First-principles data

GeSnSeTe (Cm) by DFT-r2SCAN (remark: doubtful: the result may have an error that comes from the set-up or the analysis) => theoretical band gap 0.3 eV
Ag3In (Pmmn, no. 59), (100) surface plane, 9.4 Å thick film by DFT-r2SCAN => theoretical band gap 0.0 eV
PbSnO3 (R-3, no. 148), (11-20) surface plane, 10.9 Å thick film by DFT-PBEsol => theoretical band gap 2.6 eV [experiment: bulk PbSnO3 (Fd-3m): band gap = 2.8 eV (powder, UV-vis diffuse reflectance)]
Hf3Zr2S2Se8 (Cm) by HSE06+D3(BJ) => theoretical band gap 1.2 eV